DFT results

With OFR2, we obtain for β-GaCo an atomic volume of 11.3 Å^3/atom. Measurements on it find a volume of 11.92 Å³/atom (diffraction).
With r2SCAN meta-GGA, we obtain for Zn₃Mn₂Zr (space group P4/mmm) (-3% biaxial strain in the (001) plane) an atomic volume of 15.4 Å^3/atom.
With PET-OMAD-S+D3(BJ) (machine-learned potential), we obtain for CS₁₄ (space group R3̄m) (+3% biaxial strain in the (0001) plane) an atomic volume of 23.5 Å^3/atom. Measurements on unstrained CS14 (R-3m) find a volume of 25.30 Å³/atom (diffraction).
Calculations on Al₃In₂AsP₄ (space group R3m) with PET-MAD-S 1.6 (machine-learned potential) yield an atomic volume of 23.0 Å^3/atom.
With DFT (PBEsol), we obtain for Ga₂In₂PAs₃ (space group F4̄3m) an atomic volume of 24.8 Å^3/atom.
With r2SCAN meta-GGA, we obtain for Cu3In2Sn3 (space group R-3m) an atomic volume of 20.8 Å^3/atom.
Calculations on InGaN2 (space group P3m1) with DFT-LDA yield an atomic volume of 13.2 Å^3/atom.
With HISS+SOC, we obtain for BaTl2Se2O8 (space group R-3m) an atomic volume of 17.3 Å^3/atom.
With r2SCAN+D3(BJ), we obtain for C₄H₂N₂O₄ (space group P2₁/c) (at 1.5 GPa) an atomic volume of 9.1 Å^3/atom. When C4H2N2O4 (P21/c) at ambient pressure is measured, the volume is 10.12 Å³/atom (293 K, diffraction).
Calculations on V₂Ta (space group Cmmm) (+0.8% uniaxial strain along [100]) with PET-OMat-S (machine-learned potential) yield an atomic volume of 15.2 Å^3/atom. In the lab, unstrained V2Ta (Fd-3m) shows a volume of 15.29 Å³/atom (diffraction).
With MACE-MPA-0 (machine-learned potential), we obtain for NbZrGe (space group P4/nmm) an atomic volume of 18.8 Å^3/atom.
With GFN1-xTB (tight binding), we obtain for beta-tin elemental silicon an atomic volume of 16.8 Å^3/atom. As measured, Si (Fd-3m) has a volume of 20.02 Å³/atom (diffraction).
With CHGNet 0.3.0+D3(BJ) (machine-learned potential), we obtain for ScGaNb2O8 (space group P-1) (+3% biaxial strain in the (010) plane) an atomic volume of 11.7 Å^3/atom.
With HSE06 hybrid DFT, we obtain for CoSb2-type iridium dinitride an atomic volume of 9.1 Å^3/atom.
With DFT (PBEsol), we obtain for HfNi4S4 (space group I-42m) an atomic volume of 16.0 Å^3/atom.
With DFT (PBEsol), we obtain for TcAg₂F₆ (space group P3̄m1) an atomic volume of 12.6 Å^3/atom.
With PET-OMat-S (machine-learned potential), we obtain for AuPd₂Fe (space group R3̄m) an atomic volume of 15.3 Å^3/atom.
With r2SCAN meta-GGA, we obtain for HgLaSbS (space group R3̄m) (-2.4% biaxial strain in the (0001) plane) an atomic volume of 28.3 Å^3/atom.
Calculations on Hg₂RbCsSbP (space group P3̄m1) with SOGGA yield an atomic volume of 33.8 Å^3/atom.
With HSE06 hybrid DFT, we obtain for TiMn₂ZnO₆ (space group R3) (+0.75% biaxial strain in the (0001) plane) an atomic volume of 10.4 Å^3/atom.
With SevenNet-l3i5 (machine-learned potential), we obtain for V₃Ca₂O₈ (space group C2/m) (+0.75% biaxial strain in the (001) plane) an atomic volume of 12.6 Å^3/atom.
With PET-MAD-S 1.6 (machine-learned potential), we obtain for ZnAg₂IrSc₄ (space group R3̄m) (at 4 GPa) an atomic volume of 17.9 Å^3/atom.
With SevenNet-l3i5 (machine-learned potential), we obtain for Ni4SnSb (space group P4mm) an atomic volume of 14.6 Å^3/atom.
Calculations on Fe₂Sr₂O₅ (space group Pbcm) (-0.8% uniaxial strain along [010]) with rigid-ion Morse (force field) (remark: doubtful: it relaxed to a cell whose proportions differ from the given one's by over 8%) yield an atomic volume of 13.5 Å^3/atom. Experimentally, unstrained Fe2Sr2O5 (Ima2) has a volume of 13.57 Å³/atom (diffraction).